Task: estimate the DFT-PBEsol result for Heusler LuCu2In (lattice fixed to that of ZrCu2In).
Answer: mean nearest-neighbour distance 2.748 Å and mean bond length between the Lu site and its 8 nearest neighbours 2.748 Å

Q: What does PBE+D3(BJ) give for rock-salt LiCl in Fm-3m?
A: The Voigt–Reuss–Hill shear modulus is 28.18 GPa, the E_VRH is 67.59 GPa, the single-crystal elastic constant C11 is 73.82 GPa, the single-crystal elastic constant C12 is 19.28 GPa and the single-crystal elastic constant C44 is 28.80 GPa.
Measurements on LiCl (Fm-3m) find a shear modulus of 19.23 GPa (rock salt, 295 K, Hill average of measured single-crystal constants, ultrasonic pulse), a Young's modulus of 47.97 GPa (NaCl structure, polycrystal, 298 K, Voigt-Reuss-Hill average of single-crystal constants, from single-crystal elastic constants), a C11 of 49.3 GPa (cubic, 298 K), a C12 of 22.6 GPa (rock salt, single crystal) and a C44 of 24.6 GPa (rock-salt, single crystal, 298 K).

Task: estimate the DFT-PBEsol result for TiNbC2 in P4/mmm.
Answer: ΔEf -0.8 eV atom⁻¹

Task: estimate the GW (G₀W₀@PBE) result for zinc-blende BeS in F-43m (at 3 GPa).
Answer: computed band-gap energy 4.3 eV
Experimentally, BeS (F-43m) at ambient pressure has a band gap of 5.5 eV.

Task: estimate the DFT-PBEsol result for AgGaTe2 in I-42d.
Answer: bulk modulus B 49 GPa
Measurements on AgGaTe2 (I-42d) find a bulk modulus of 35.7 GPa (chalcopyrite).

Q: What does B3LYP give for B3 ZnO?
A: The computed smallest direct gap is 2.447 eV.
In experiments on it, the band gap is 3.27 eV (zinc blende).

Task: estimate the hybrid DFT (HSE06) result for half-Heusler TiRhSb in F-43m.
Answer: computed smallest direct gap 2.454 eV

Task: estimate the DFT (r2SCAN) result for rock salt CaO (at 16 gigapascals).
Answer: electron band mass 0.53 m0
In the lab, CaO (phase not stated) at ambient pressure shows an electron mass of 0.68 m_e (700 to 800 K, polaron, Hall mobility).

Task: estimate the PET-OMAD-S (machine-learned potential) result for ZrHfNb2N4 in P-6m2.
Answer: bulk modulus B 262 GPa

Q: What does PET-OMAD-S (machine-learned potential) give for zinc blende CdTe ((001) in-plane biaxial strain of +2.4%)?
A: The elastic strain energy is 4.659 meV/atom and the average in-plane stress (tensile positive) is 0.898 GPa.

Q: What does HSE06@PBE give for antifluorite K2S (at 4 gigapascals)?
A: The computed smallest direct gap is 4.197 eV.

Q: What does DFT-PBEsol give for B2NP in P3m1 (-0.75% biaxial strain in the (0001) plane) (remark: without LO-TO splitting)?
A: The top zone-centre optical mode is 956 cm^-1.

Q: What does PW91 give for bcc Cr?
A: The N(E) within ~0.2 eV of EF is 0.684 states/eV per atom and the Fermi-surface average of vF is 5.461 10⁵ m/s.

Task: estimate the PW91 result for rock-salt ScS in Fm-3m (at 2 GPa).
Answer: N(E) within ~0.2 eV of EF 0.528 states/eV per atom, Fermi-surface average of vF 7.269 10⁵ m/s, direction-averaged Drude plasma frequency 6.615 eV and direction-averaged ρλ 8.625 10⁻¹⁶ Ω m²

Q: What does DFT-PBEsol give for Li3Zn2 in R-3m?
A: The mean atomic volume is 15 Å^3/atom.

Task: estimate the hybrid DFT (HSE06) result for BaAlGeH in P3m1.
Answer: computed band-gap energy 1.2 eV

Task: estimate the DFT-PBEsol result for trigonal Mg3Sb2 (at 2 gigapascals) (remark: without LO-TO splitting).
Answer: top zone-centre optical mode 256 cm^-1

Task: estimate the DFT (LDA) result for L10 PtZn.
Answer: mean atomic volume 14 Å^3/atom
As measured, PtZn (P4/mmm) has a volume of 14.40 Å³/atom (diffraction).

Task: estimate the LAK result for K2PtBr4 in P4/mmm ((001) in-plane biaxial strain of -2%).
Answer: mean atomic volume 33 Å^3/atom

Task: estimate the DFT-PBEsol result for matlockite-type BaFI in P4/nmm.
Answer: single-crystal elastic constant C33 34.89 GPa, single-crystal elastic constant C44 21.78 GPa, ν (Hill average) 0.282, longitudinal acoustic velocity (polycrystalline average) 3.169 km s⁻¹, speed of sound (shear waves, polycrystal) 1.745 km s⁻¹ and θD^el 191.3 K
Experimentally, BaFI (P4/nmm) has a C33 of 31.9 GPa (sound velocities) and a C44 of 19.2 GPa (sound velocities).

Task: estimate the DFT-PBEsol result for AlBN2 in P-4m2 (-1% biaxial strain in the (110) plane).
Answer: strain along the (110) plane normal 0.919 %

Task: estimate the DFT-PBE result for TiTaCu2 in Pmmm.
Answer: mean atomic volume 15 Å^3/atom

Q: What does DFT-PBEsol give for SiGe in P3m1?
A: The θD^el is 453.0 K.

Task: estimate the DFT-PBE result for Na3LiCl4 in Pm-3m (remark: doubtful: it includes the strain energy of another functional's geometry).
Answer: formation energy referenced to the Fm-3m phases of NaCl and LiCl 24.26 meV/atom